Nb8C3N5 (space group #47) ((001) plane strained biaxially by +0.5%) was studied in PET-MAD-S 1.6 (machine-learned potential), where its energy relative to the unstrained structure equals 0.729 meV/atom and its mean in-plane normal stress in the tension-positive convention equals 2.064 GPa. Zr2Nb3N5 (space group #166) (external pressure of 4.5 GPa) was studied in r²SCAN, where its volume strain ε_V equals -1.457 %. GeSi3 (space group P3m1) (at 0.5 GPa) was studied in SevenNet-l3i5 (machine-learned potential) (remark: without LO-TO splitting), where its maximum zone-center phonon frequency (no LO-TO splitting) equals 424 cm⁻¹. As measured, Si0.75Ge0.25 (diamond-type random alloy, Fd-3m) has a highest zone-centre phonon of 502 cm⁻¹ (film, 300 K, Raman scattering). Within GLLB-SC, Zr3HfO8 (space group #47) is found to have a calculated E_gap of 6.3 eV.